{"compound": "C22H10Cl4N2", "space_group": "#2", "method": "BEEF-vdW", "electron effective mass [electron masses]": 3.60}
{"compound": "ordered Cd0.75Hg0.25Te", "space_group": "#25", "method": "mBJ", "hole mass (harmonic mean over directions) [m_e]": 0.246}
{"compound": "VSn2PtSe8", "space_group": "#156", "system": "-1.6% uniaxial strain along [0001]", "method": "PBEsol+DMFT", "largest lasting moment of a d shell in the paramagnet [μB]": 1.688, "largest instantaneous moment of a d shell [μB]": 2.271, "mass enhancement of the quasiparticles": 2.790}
{"compound": "Sr2Mg2SiGe", "space_group": "#26", "system": "on the lattice of Ba2Mg2SiGe", "method": "r2SCAN meta-GGA", "median energy of the optical transitions [eV]": 2.281}
{"compound": "Cd2FeHgTe4", "space_group": "#25", "system": "+2.25% uniaxial strain along [010]", "method": "HSE06 hybrid DFT", "longest distance from Hg to its first shell of neighbours [Å]": 2.854, "mean transverse strain [%]": -0.740}
{"compound": "Mn2Co3GaS8", "space_group": "#166", "method": "r2SCAN meta-GGA", "remark": "not the ground state", "volume [Å³ per atom]": 16.8}
{"compound": "ordered PdSi1.5Ge0.5", "space_group": "#224", "method": "MACE-MPA-0 (machine-learned potential)", "volume [Å³ per atom]": 17.1}
{"compound": "PtSiS", "space_group": "#29", "method": "r2SCAN meta-GGA", "theoretical band gap [eV]": 1.44}
{"compound": "Bi2SO5", "space_group": "P1", "method": "PBEsol+D3(BJ)", "theoretical band gap [eV]": 2.02}
{"compound": "TiSnS2Se2", "space_group": "#8", "system": "-1.6% uniaxial strain along [010]", "method": "HSE06+D3(BJ)", "volume [Å³ per atom]": 21.4}
{"compound": "BaCa2Zn2MgCd", "space_group": "#160", "method": "PET-OMAD-S (machine-learned potential)", "volume [Å³ per atom]": 29.7}
{"compound": "C16H11IO", "space_group": "#1", "method": "GW (G0W0 from r2SCAN)", "theoretical smallest direct gap [eV]": 4.101}
{"compound": "C6H3Cl2NO2", "space_group": "#11", "system": "at 2 GPa", "method": "r2SCAN+D3(BJ)", "longest distance from O to its first shell of neighbours [Å]": 1.226, "change in volume [%]": -10.77}
{"compound": "C6F8O4", "space_group": "P-1", "system": "at 1.5 GPa", "method": "r2SCAN+D3(BJ)", "remark": "without LO-TO splitting", "highest zone-center phonon [cm⁻¹]": 1817}
{"compound": "NbNiPt", "space_group": "#28", "system": "on the lattice of NbCuNi", "method": "HISS", "density of states within about 0.4 eV of the Fermi level [states/eV per atom]": 0.769}
{"compound": "Rh6FeIr", "space_group": "P-3m1", "method": "r2SCAN meta-GGA", "theoretical band gap [eV]": 0.00}
{"compound": "Bi2CF2", "space_group": "#164", "system": "on the lattice of Y2CF2", "method": "DFT (PBEsol)", "theoretical band gap [eV]": 0.00}
{"compound": "C3H20N4O10", "space_group": "#42", "system": "at 2 GPa", "method": "PBEsol+D3", "remark": "doubtful", "hole mass (harmonic mean over directions) [m_e]": 5.491}
{"compound": "L12 Mn3Ge", "space_group": "#221", "system": "+0.8% biaxial strain in the (111) plane", "method": "DFT (PBEsol)", "magnetic moment [μB per atom]": 1.26, "experimental value": "unstrained Mn3Ge (D0_22, I4/mmm): saturation moment per atom 0.23 μB (298 K, composition Mn3.4Ge)"}
{"compound": "Li2TeF6", "space_group": "#163", "method": "HSE06+BSE", "binding energy of the lowest direct exciton [eV]": 1.588, "energy of the lowest bright exciton [eV]": 3.398, "refractive index at 589 nm with excitons": 1.761}
{"compound": "AuAsF6", "space_group": "#225", "method": "DFT (PBEsol)", "volume [Å³ per atom]": 18.5}
{"compound": "ZnInAsSe", "space_group": "#160", "method": "AK13", "electron effective mass [electron masses]": 0.12}
{"compound": "PdNi3B2", "space_group": "#42", "system": "+2% uniaxial strain along [100], other dimensions held", "method": "BEEF-vdW", "density of states within about 0.2 eV of the Fermi level [states/eV per atom]": 0.586, "energy relative to the unstrained cell [meV/atom]": 3.543, "uniaxial stress, positive in tension [GPa]": 5.819}
{"compound": "Fe7Co2Al3", "space_group": "#71", "system": "Immm order with 33% unlike pairs", "method": "HSE06 hybrid DFT", "remark": "doubtful: it includes the strain energy of another functional's geometry", "energy relative to the Immm order with 67% unlike pairs [meV/atom]": -44.05}
{"compound": "MgPb2ZnTe4", "space_group": "#156", "method": "r2SCAN meta-GGA", "density [g/cm³]": 5.512, "mean distance to the nearest neighbour [Å]": 2.826, "lattice constant a [Å]": 4.475, "lattice constant c [Å]": 17.62, "mean distance from the Pb site to its 4 nearest neighbours [Å]": 3.173}
{"compound": "Fe4PtAl5", "space_group": "P4/mmm", "method": "MACE-MPA-0 (machine-learned potential)", "remark": "without LO-TO splitting", "highest zone-center phonon [cm⁻¹]": 344}
{"compound": "W2Co2NiRh", "space_group": "#5", "method": "HSE06 hybrid DFT", "theoretical band gap [eV]": 0.00}
{"compound": "C2H6Se6", "space_group": "#14", "system": "-0.5% uniaxial strain along [010]", "method": "r2SCAN+D3(BJ)", "volume [Å³ per atom]": 18.6}
{"compound": "SnS", "space_group": "P21/m", "system": "-1.5% biaxial strain in the (010) plane", "method": "PET-MAD-S 1.6 (machine-learned potential)", "volume [Å³ per atom]": 24.6, "experimental value": "unstrained SnS (Pnma): volume 24.19 Å³/atom (diffraction)"}
{"compound": "Ge3NO4F3", "space_group": "#146", "method": "DFT-LDA", "remark": "doubtful: it includes the strain energy of another functional's geometry", "formation energy [eV per atom]": -1.47}
{"compound": "B1 yttrium nitride", "system": "-1.5% biaxial strain in the (111) plane", "method": "evGW0@r2SCAN", "theoretical smallest direct gap [eV]": 1.227, "experimental value": "unstrained YN (Fm-3m): smallest direct gap 1.45 eV (powder, optical absorption edge)"}
{"compound": "enargite-type copper selenophosphate", "method": "PET-OMAD-S (machine-learned potential)", "bulk modulus [GPa]": 74}